Crystal & Space group & System & Functional & Remark & Calculated band-gap energy [eV] & observed \\
\hline
ZnHf & #129 & - & HSEsol & - & 0.00 & - \\
Zn$_3$NiGd$_2$ & #25 & uniaxial strain ε = -0.75% along [010] & PBEsol & - & 0.00 & - \\
Al$_4$Y$_3$GdO$_{12}$ & #6 & - & HISS & - & 8.24 & - \\
MoNb$_5$ & #123 & under +5.4% shear between [001] and [110] & r2SCAN & - & 0.00 & - \\
ZrSi$_5$N$_8$ & #82 & - & DD-RSH-CAM & - & 5.21 & - \\
Li2InGaSe4 & I-42m & - & GW (G0W0@r²SCAN) & - & 2.11 & - \\
VNbZnO$_6$ & #8 & uniaxial strain ε = +2% along [100] & M08-HX & - & 7.42 & - \\
CdCaC$_2$O$_6$ & #148 & - & GW (G0W0@PBEsol) & - & 5.93 & - \\
zinc metasilicate (ZnSiO$_3$) & #51 & - & r²SCAN+rVV10 & - & 3.23 & - \\
AlW$_3$Nb$_3$Ti & #146 & - & r2SCAN & - & 0.00 & - \\
MnMg$_6$As$_2$ & #189 & ordering with P-62m symmetry, 42% of pairs unlike & r2SCAN & not the ground state & 0.00 & - \\
Al$_6$Ni$_4$PtIr & #107 & - & HSE06 & - & 0.00 & - \\
Ag$_2$La$_2$CaSrSe$_6$ & #6 & constrained to the SrCaLa$_2$Ag$_2$Te$_6$ lattice & HSE06 & - & 2.15 & - \\
Al$_5$GaP$_4$As$_2$ & #8 & (001) biaxial strain, ε$_∥$ = +2%, ε$_⊥$ = 0 & HSE06@PBE & - & 2.17 & - \\
calcium pyroniobate (Ca$_2$Nb$_2$O$_7$) & #12 & - & DD-PBE0 & - & 6.83 & Ca2Nb2O7 (phase not stated): band gap = 4.3 eV (powder) \\
Ti$_6$CSb & #148 & - & HSE06 & - & 0.00 & - \\
MgHg3S4 & R3m & -1% uniaxial strain along [1-100] & PBEsol & - & 0.00 & - \\
Mg$_2$STe & #8 & - & HSE06 & - & 2.31 & - \\
cadmium tin phosphide chalcopyrite & - & under +5.4% shear between [110] and [001] & B3LYP & - & 1.24 & unstrained CdSnP2 (chalcopyrite, I-42d): band gap = 1.17 eV (298 K, direct) \\
Ir$_2$ScHf & #131 & uniaxial strain ε = +3.6% along [100] & PBEsol & - & 0.00 & - \\
C$_{26}$H$_{16}$O$_2$ & #14 & under biaxial strain of +3% in the (010) plane & r²SCAN+D3(BJ)-ATM & - & 2.05 & - \\
Hf3Co2Pd2Si5 & Pmm2 & - & PBEsol & - & 0.00 & - \\
β-molybdenum disilicide & - & uniaxial strain ε = -3% along [0001] & Hartree-Fock & - & 5.32 & - \\
silicon phosphide (SiP) & #12 & - & GW (G0W0@HSE06) & - & 1.80 & SiP (Cmc21): band gap = 1.71 eV \\